Calculations on Ge4F4IBr3 (space group Cm) with rVV10 yield a volume per atom of 23 A^3/atom. Calculations on Re2CoSn3 intermetallic (space group Cmmm) with SevenNet-0 (machine-learned potential) yield a bulk modulus of 128 GPa. Calculations on Cs2NaLiS2 (cesium sodium lithium sulfide) (space group P-4m2) with DFT-r2SCAN yield a hole effective mass (harmonic mean over directions) of 1.336 m_e. With PET-OMat-S (machine-learned potential), we obtain for Rb2KInIBr3 (space group Pm) a volume per atom of 43 A^3/atom. With DFT-HSE06, we obtain for CaAuAl intermetallic (space group P4/nmm) a DOS near E_F (about ±0.2 eV) of 0.383 states/eV per atom. Calculations on Ag4CuAu3Sb4 (silver copper gold antimonide) (space group I-42m) with MACE-MPA-0 (machine-learned potential) yield a volume per atom of 22 A^3/atom. With rVV10, we obtain for GeBiTe2Se (space group C2) (-0.5% biaxial strain in the (001) plane) a volume per atom of 33 A^3/atom. Calculations on InB4NP4 (space group R3m) with DFT-HSE06 yield a volume per atom of 12 A^3/atom. Calculations on BF2 (space group P21/c) with rVV10 (remark: doubtful: two programs disagree under rVV10) yield a volume per atom of 13 A^3/atom. Experiment gives it a volume of 14.07 Å³/atom (diffraction). With DFT-PBEsol, we obtain for platinum digermanide (space group Pnnm) (-1% biaxial strain in the (001) plane) a volume per atom of 17 A^3/atom. Experiment gives unstrained PtGe2 (Pnnm) a volume of 17.39 Å³/atom (diffraction). With DFT-PBEsol, we obtain for ScAgCuIn intermetallic (space group F-43m) (-1% biaxial strain in the (001) plane) a volume per atom of 17 A^3/atom. Calculations on Ni2CuGa intermetallic (space group P4/mmm) with DFT-PBEsol yield a bulk modulus of 192 GPa. Calculations on Ta3WCo2 intermetallic (space group Fmm2) (+1.5% biaxial strain in the (001) plane) with OFR2 yield a DOS near E_F (about ±0.2 eV) of 0.827 states/eV per atom, an E_strain of 6.480 meV atom⁻¹ and an average in-plane stress (tensile positive) of 5.014 GPa. With DFT-HSE06, we obtain for KTlCu4Nb2S8 (space group Pm) a calculated density of 3.949 g/cm^3, a nearest-neighbor distance averaged over all atoms of 2.424 Å, a lattice constant a of 5.573 Å, a lattice parameter b of 7.577 Å, a unit cell dimension c of 9.706 Å and a β angle of the conventional unit cell of 105.4 deg. With DD-r2SCANH, we obtain for CdZn3SeS3 (space group Amm2) a theoretical VBM–CBM gap of 2.7 eV. Calculations on RbHgBiF6 (rubidium mercury bismuth fluoride) (space group P312) with DFT-HSE06 yield a theoretical minimum direct band gap of 4.976 eV. Calculations on YSO (space group Cmce) with DFT-r2SCAN yield a calculated density of 4.569 g/cm^3, a nearest-neighbor distance averaged over all atoms of 2.189 Å, a lattice constant a of 12.41 Å, a lattice parameter b of 5.668 Å, a unit cell dimension c of 5.659 Å and an average Y-site bond length (4 nearest neighbors) of 2.267 Å. With DFT-PBEsol, we obtain for magnesium selenide (space group R3m) (remark: without LO-TO splitting) a highest-frequency Γ mode without LO–TO splitting of 307 cm^-1. With HSE06+BSE, we obtain for GeTiO3 (space group P21/m) a lowest direct exciton binding energy of 0.485 eV, an E_X (lowest bright state) of 2.928 eV and a refractive index at λ = 589 nm from the Bethe–Salpeter equation of 2.439. Calculations on potassium lanthanum sulfide (space group R-3m) with SOGGA yield a volume per atom of 28 A^3/atom. In experiments on it, the volume is 28.79 Å³/atom (300 K, diffraction). With DFT-HSE06, we obtain for Na2SrSbF (space group P4/mmm) a theoretical minimum direct band gap of 1.656 eV. With SevenNet-l3i5+D3(BJ) (machine-learned potential), we obtain for CaCd2ZnTe4 (calcium cadmium zinc telluride) (space group R3m) a volume per atom of 35 A^3/atom. Calculations on ScW2B4 (scandium tungsten boride) (space group Immm) with DFT-PBEsol yield an electrical resistivity at 300 K of 16 μΩ-cm. With DFT-HSE06, we obtain for Be4Zn4S7Se (space group P3m1) a theoretical VBM–CBM gap of 3.8 eV. With DFT-PBEsol, we obtain for LaGaSe2 (space group P21) (+2% biaxial strain in the (001) plane) a volume per atom of 25 A^3/atom. Calculations on CaPt3Cu2 intermetallic (space group P6/mmm) with DFT-r2SCAN (remark: doubtful) yield a DOS near E_F (about ±0.2 eV) of 0.498 states/eV per atom. With DFT-r2SCAN, we obtain for nickel arsenic sulfide (space group Pmn21) a DOS near E_F (about ±0.2 eV) of 0.594 states/eV per atom. Calculations on Ti2Mg intermetallic (space group I4/mmm) with SCAN yield a DOS near E_F (about ±0.2 eV) of 0.562 states/eV per atom and a Fermi-surface average of v_F of 2.653 10⁵ m/s. Calculations on YHfGe (yttrium hafnium germanide) (space group P4/nmm) with r2SCAN+SOC yield a volume per atom of 23 A^3/atom. With DD-RSH-CAM, we obtain for lead diselenide (space group Pa-3) (+2.4% biaxial strain in the (111) plane) a theoretical minimum direct band gap of 1.161 eV. Calculations on Al3GaO6 (space group Pc) (+1% uniaxial strain along [010]) with DFT (LDA) yield a theoretical minimum direct band gap of 4.435 eV. Measurements on Al3GaO6 (alloy, R-3c) find a band gap of 7.88 eV (film, XPS energy-loss onset). With DFT-PBEsol, we obtain for Mn4Fe2AlPb (space group I4/mmm) a bulk modulus of 146 GPa.